DFT results

In the lab, LaPd2In (P63/mmc) shows a volume of 21.84 Å³/atom (293 K, diffraction). Calculations on LaPd2In (P63/mmc) with SevenNet-l3i5 (machine-learned potential) yield a volume of 22 Å³/atom. Experimentally, AlGaO3 (alloy, R-3c) has a band gap of 6.45 eV (film, XPS energy-loss onset). With GGA-PBEsol, we obtain for AlGaO3 (aluminum gallium oxide) (R32) a computed band gap of 4.0 eV. With r²SCAN, we obtain for SnSi4C3Ge2 (I-4m2) a computed band gap of 0.0 eV. Calculations on intermetallic TaW (Cmmm) with PET-OMat-S (machine-learned potential) yield a formation energy of -0.1 eV/atom. With PET-OMat-S (machine-learned potential), we obtain for a neutral arsenic vacancy (V_{As}) in ordered InAs0.5P0.5 (P-4m2) (supercell size: 32 atoms, reference: pure elements) a formation energy of 2.1 eV. Measurements on LiI (P63mc) find an optical gap of 6.12 eV (film, exciton spectrum). With B3LYP, we obtain for chlorine substituting for iodine (Cl_{I}) in wurtzite lithium iodide (sublattice concentration 1/18) a computed widest gap near the Fermi level of 5.804 eV and a computed gap between filled and empty levels of 5.804 eV. Calculations on an ultrathin sheet of sudovikovite (platinum(IV) selenide) (1L) with rev-vdW-DF2 yield a computed smallest direct gap of 1.495 eV. Calculations on aluminum substituting for chromium (Al_{Cr}) in Mo3CrN4 (molybdenum chromium nitride) (P-3m1) (sublattice concentration 1/4) with r²SCAN yield a substitution energy of -0.9 eV. Calculations on In6Sb2AsP3 (P31m) with SevenNet-0 (machine-learned potential) yield a longitudinal speed of sound in a polycrystal of 3.430 km/s, a transverse speed of sound in a polycrystal of 1.669 km/s and an elastic Debye temperature of 179.4 K. Calculations on a neutral carbon vacancy (V_{C}) (site 2 of 5) in ordered Sn0.2Si0.8C (R3m) (40-site supercell) with GGA-PBEsol yield a mean outward shift of the defect site's first shell of neighbours of -0.058 Å and a largest shift of a host atom of 0.120 Å. With GGA-PBE, we obtain for the (110) surface of SrAg2 (Imma) (8.2 Å film) a density of states within about 0.2 eV of the Fermi level of 0.492 states/eV per atom. With GGA-PBEsol, we obtain for LiSbTe2 (11-20) (R-3m) (4.3 Å thick) a mean distance to the nearest neighbour of 2.740 Å, a distance between the film's outermost nuclei of 2.114 Å and a shortest distance between two atoms of 2.727 Å. With HSE, we obtain for WMo2Si6 (tungsten molybdenum silicide) (C222) a computed widest gap near the Fermi level of 0.427 eV and a computed gap between filled and empty levels of 0.427 eV. With r²SCAN, we obtain for SnGeSSe (11-20) (R3m) (6.0 Å thick) an ionization potential of 5.1 eV. With PET-OMat-S (machine-learned potential), we obtain for L10 PdPt an energy of mixing from Pt and Pd in the Fm-3m structure of -47.22 meV/atom. With PBE+D3(BJ), we obtain for Na2LiGa3S3Se3 (10-10) (P31m) (11.1 Å thick) (remark: doubtful: it includes the strain energy of another functional's geometry) a surface energy of 0.3 J/m2. Calculations on sodium orthothioborate (C2/c) with LDA yield a formation energy of -1.0 eV/atom. In experiments on Mg0.5Zn0.5O (alloy), the band gap is 4.5 eV (film). With GGA-PBEsol, we obtain for ordered Mg0.5Zn0.5O (P3m1) a computed widest gap near the Fermi level of 1.374 eV and a computed gap between filled and empty levels of 1.374 eV. Calculations on a (100)-oriented surface of CeNi2GaAs (cerium nickel gallium arsenide) (I4mm) (6.1 Å thick) with GGA-PBEsol yield a surface energy of 1.6 J/m2. Calculations on niobium substituting for hafnium (Nb_{Hf}) in intermetallic Hf2Au (I4/mmm) (dopant: Nb, 25%) with WC+SOC yield a density of states within about 0.4 eV of the Fermi level of 0.839 states/eV per atom. Calculations on the (11-20) surface of In2Al3P2As3 (R3m) (4.1 Å film) with PET-OMat-S (machine-learned potential) yield a surface energy of 0.5 J/m2. Calculations on YLuV2O8 (I-4) with GGA-PBE yield a formation energy of -3.0 eV/atom. With GGA-PBEsol, we obtain for Ag substituting for Ni in NiZnSb (F-43m) (1 in 8) a substitution energy of 1.1 eV. Calculations on a sheet of 3R-MoS2 (R3m) (2 layers) with LDA yield an electron effective mass of 0.44 m_e.